With PBE, we obtain for Ni₆GeSi (P4/mmm) (+2% (001) biaxial strain) (remark: doubtful: the average over energy may be far from the value at the Fermi level itself, and can even change the other way) a density of states within about 0.2 eV of the Fermi level of 0.471 states/eV per atom.

With PBEsol, we obtain for L12 PdCu₃ (+2% (001) biaxial strain) a density of states within about 0.2 eV of the Fermi level of 0.367 states/eV per atom, an energy relative to the unstrained cell of 4.207 meV/atom and a mean in-plane stress, positive in tension of 2.546 GPa.

With r²SCAN, we obtain for SnSTe (P6₃mc) (cell parameters taken from WSTe) a density of states within about 0.2 eV of the Fermi level of 0.548 states/eV per atom.

With PBEsol, we obtain for TiPtAl2 (Pmn21) (on the lattice of TiNiAl2) a density of states within about 0.2 eV of the Fermi level of 0.645 states/eV per atom.

With PBEsol, we obtain for CaCu5-type LaCu₅ a density of states within about 0.2 eV of the Fermi level of 0.659 states/eV per atom.

With PBEsol, we obtain for InGaAs₂ (R3̄m) (cell parameters taken from InGaTe₂) a density of states within about 0.2 eV of the Fermi level of 0.767 states/eV per atom, a mean Fermi velocity of 6.206 10⁵ m/s, a Drude plasma energy (mean over directions) of 6.359 eV, a Drude plasma energy (in the basal plane) of 6.309 eV, a Drude plasma energy (along c) of 6.456 eV and a resistivity times mean free path, ρλ (mean over directions) of 9.315 10⁻¹⁶ Ω m².

With LDA (VWN), we obtain for Nb₃MoO₆ (R3) a density of states within about 0.2 eV of the Fermi level of 0.667 states/eV per atom.

Calculations on L11 PtCu with LDA yield a density of states within about 0.2 eV of the Fermi level of 0.389 states/eV per atom and a mean Fermi velocity of 7.866 10⁵ m/s.

Calculations on ZrReS₄ (P6̄m2) (+0.5% (0001) biaxial strain) with PBE+D3(BJ) yield a density of states within about 0.2 eV of the Fermi level of 0.584 states/eV per atom, an energy relative to the unstrained cell of 0.559 meV/atom and a mean in-plane stress, positive in tension of 1.154 GPa.

With PBE, we obtain for rock-salt ZrC (Fm-3m) a density of states within about 0.2 eV of the Fermi level of 0.153 states/eV per atom and a mean Fermi velocity of 5.615 10⁵ m/s.

With PBE, we obtain for CrSbS₃ (P3m1) a density of states within about 0.2 eV of the Fermi level of 0.433 states/eV per atom, a spin polarisation near the Fermi level of 98.44 % and a largest spin moment on one atom of 3.433 μB. Experimentally, CrSbS3 (Pnma) has an ordered moment of 2.37 μB (for Cr, neutron powder diffraction).

With PBE, we obtain for CuCo₂Ge₂ (Pmma) (+1.6% (100) biaxial strain) a density of states within about 0.2 eV of the Fermi level of 0.583 states/eV per atom, a spin polarisation near the Fermi level of -10.98 %, a largest spin moment on one atom of 0.410 μB, an energy relative to the unstrained cell of 6.259 meV/atom and a mean in-plane stress, positive in tension of 4.752 GPa.

Calculations on Si₂GeSn (P3m1) (+1.6% (112̄0) biaxial strain) with r²SCAN yield a density of states within about 0.2 eV of the Fermi level of 0.178 states/eV per atom, an energy relative to the unstrained cell of 4.698 meV/atom and a mean in-plane stress, positive in tension of 2.105 GPa.

Calculations on YBi (Fm3̄m) (cell parameters taken from YSb) with LDA yield a density of states within about 0.2 eV of the Fermi level of 0.151 states/eV per atom and a mean Fermi velocity of 7.940 10⁵ m/s.

Calculations on AuAgZn₆ (R3̄m) with PBE yield a density of states within about 0.2 eV of the Fermi level of 0.221 states/eV per atom.

Calculations on La₂TiCoO₆ (Fm3̄m) (at 8 GPa) with r²SCAN (remark: doubtful: the run may have ended in a false, metastable or unconverged electronic or spin state) yield a density of states within about 0.2 eV of the Fermi level of 0.446 states/eV per atom, a spin polarisation near the Fermi level of -99.91 % and a largest spin moment on one atom of 2.648 μB. Measurements on La2TiCoO6 (P21/c) at ambient pressure find an ordered moment of 2.88 μB (for Co, 1.5 K, neutron powder diffraction).